Within PBEsol, rhombohedral GeSi3 in R3m, rhombohedral is found to have a mean atomic volume of 20.6 A^3/atom.
Within WC, Ca2LaCP in P4mm is found to have a mean atomic volume of 24.6 A^3/atom.
Within r2SCAN, monoclinic Ag3KSe2 in C2/m, monoclinic ((010) plane strained biaxially by +3%) is found to have a mean atomic volume of 25.1 A^3/atom. In experiments on unstrained Ag3KSe2 (C2/m), the volume is 23.98 Å³/atom (diffraction).
alpha-magnesium dichloride was studied in LDA, where its mean atomic volume equals 20.9 A^3/atom. In the lab, it shows a volume of 21.88 Å³/atom (diffraction).